Calculated properties

tetragonal Al2WMo intermetallic [P4mm] / PBEsol / product of resistivity and electron mean free path, averaged over directions 13.59 10⁻¹⁶ Ω m² / ab-plane ρ × λ 11.39 10⁻¹⁶ Ω m² / ρλ figure of merit for c-axis transport 22.16 10⁻¹⁶ Ω m² / Poisson's ratio (Voigt–Reuss–Hill average) 0.252 / polycrystalline longitudinal sound velocity 6.042 km s⁻¹ / S-wave velocity of the polycrystalline material 3.480 km s⁻¹
tetragonal magnesium germanium phosphide (MgGeP2) [I-42d], +1% isotropic strain within the (100) plane / r2SCAN / E(ε) − E(0) 1.412 meV atom⁻¹ / average in-plane stress (tensile positive) 1.016 GPa
Be4Te3O [P-43m] / N12-SX / calculated direct gap Eg,dir 0.502 eV / directional harmonic mean hole mass ⟨1/mh*⟩⁻¹ 0.331 m₀
cubic beryllium oxide (BeO) [F-43m], +3% isotropic strain within the (001) plane / DD-r2SCANH / calculated direct gap Eg,dir 10.89 eV; vs measured: unstrained BeO (wurtzite, P63mc): band gap 10.6 eV